{"formula": "3C-SiC", "sg": "F-43m", "case": "Ga substituting for Si, 1 in 16", "xc": "GGA-PBE", "calculated widest gap near the Fermi level [eV]": 1.389, "calculated gap between filled and empty levels [eV]": 0.000, "experimental value": "undoped SiC (β (cubic, 3C), F-43m): band gap = 2.3 eV"}
{"formula": "alpha-AgF2", "xc": "LDA", "density of states within about 0.4 eV of the Fermi level [states/eV per atom]": 0.541}
{"formula": "orthorhombic AlNaSi", "sg": "Cmme, #67", "case": "Si-site Cu, under -1% of biaxial strain in the (110) plane, 1 in 8", "xc": "GGA-PBE", "lattice constant a [Å]": 5.787, "lattice constant b [Å]": 5.882, "lattice constant c [Å]": 7.275, "mean distance from the doped site to its 4 nearest neighbours [Å]": 2.470, "change in volume per atom [%]": -0.238}
{"formula": "BeAlB", "sg": "F-43m", "case": "(110) surface, 8.7 Å film", "xc": "GGA-PBEsol", "surface energy [J/m²]": 1.96}
{"formula": "LiI", "sg": "P63mc", "case": "Cl substituting for I, 1 in 18", "xc": "B3LYP", "calculated widest gap near the Fermi level [eV]": 5.804, "calculated gap between filled and empty levels [eV]": 5.804, "experimental value": "LiI (P63mc): optical gap = 6.12 eV (film, exciton spectrum)"}
{"formula": "PbSnO2", "case": "ultrathin sheet", "xc": "GGA-PBEsol", "electron affinity [eV]": 2.17}
{"formula": "(010)-oriented orthorhombic TiSi surface", "sg": "Cmmm, #65", "case": "8.4 Å film", "xc": "r²SCAN", "surface energy [J/m²]": 1.21}
{"formula": "In3GaSe3S", "sg": "Pm", "case": "sheet, 1 layer", "xc": "r²SCAN+D3(BJ)", "mean distance to the nearest neighbour [Å]": 2.522, "height between the outermost atoms [Å]": 5.221, "lattice constant a [Å]": 3.908, "lattice constant b [Å]": 6.770}
{"formula": "orthorhombic In6P2Sb3As", "sg": "Pmm2, #25", "xc": "r²SCAN", "volume [Å³ per atom]": 30.8}
{"formula": "orthorhombic Al12Zr3Hf", "sg": "Amm2, #38", "xc": "r²SCAN", "formation energy [eV per atom]": -0.51}
{"formula": "Sn4Si7Ge", "sg": "Cm", "xc": "PET-MAD-S 1.6 (machine-learned potential)", "volume [Å³ per atom]": 24.9}
{"formula": "(0001)-oriented hexagonal BiLi3 surface", "sg": "P63/mmc, #194", "case": "8.5 Å film", "xc": "GGA-PBE", "remark": "doubtful: it includes the strain energy of another functional's geometry", "surface energy [J/m²]": 0.32}
{"formula": "(001)-oriented CrB-type NiB surface", "case": "4.5 Å film", "xc": "GGA-PBE", "density of states within about 0.2 eV of the Fermi level [states/eV per atom]": 0.347}
{"formula": "rhombohedral NbTaLiKO6", "sg": "R3, #146", "xc": "HSE06@PBE", "calculated band gap [eV]": 4.39}
{"formula": "tetragonal CaSrPCl", "sg": "P4/mmm, #123", "xc": "GGA-PBEsol", "calculated band gap [eV]": 0.00}
{"formula": "MgSiP2", "sg": "Pna21", "case": "(010) surface, 4.0 Å film", "xc": "HSE", "calculated smallest direct gap [eV]": 2.430, "experimental value": "bulk MgSiP2 (chalcopyrite, I-42d): band gap = 2.34 eV (UV-vis-NIR transmittance)"}
{"formula": "VScSi4", "case": "slab model of the (110) surface, about 8 Å thick (on the ordered crystal's own axes), with Mg for the outermost Sc", "xc": "GGA-PBEsol", "remark": "doubtful: the cells may differ in a second way, such as a distortion that only some of them made, so their differences needn't come from the stated change", "mean distance to the nearest neighbour [Å]": 2.426, "height between the outermost atoms [Å]": 7.467, "distance from a replaced site to the nearest atom of the rest of the film [Å]": 2.584}
{"formula": "orthorhombic Zr2Hf2CN3", "sg": "Cmmm, #65", "xc": "WC", "density of states within about 0.4 eV of the Fermi level [states/eV per atom]": 0.280}
{"formula": "monoclinic MoWS2Te2", "sg": "Cm, #8", "case": "ultrathin sheet, 1 layer", "xc": "vdW-DF-C09", "remark": "doubtful", "electron effective mass [electron masses]": 0.96}
{"formula": "trigonal PtS2", "sg": "P-3m1, #164", "case": "ultrathin sheet, 2 layers", "xc": "PBE+D3(BJ)", "electron affinity [eV]": 4.71}
{"formula": "SiGe", "sg": "Cm", "case": "neutral Ge vacancy (site 5 of 6), 36-atom cell", "xc": "mBJ", "remark": "doubtful", "net spin moment of the cell [μB]": 0.223, "largest spin moment on one atom [μB]": 0.166}
{"formula": "Cd5S4Se", "sg": "R3m", "case": "(11-20) surface, 8.5 Å film", "xc": "PET-OMat-S (machine-learned potential)", "surface energy [J/m²]": 0.32}
{"formula": "L10 CoPt", "sg": "P4/mmm", "case": "(110) surface, 5.6 Å film", "xc": "GGA-PBE", "work function [eV]": 4.99}
{"formula": "(001)-oriented B1 AlN surface", "case": "6.1 Å film", "xc": "HSE", "electron affinity [eV]": 1.42, "experimental value": "AlN (wurtzite, P63mc): electron affinity = 1.9 eV (298 K)"}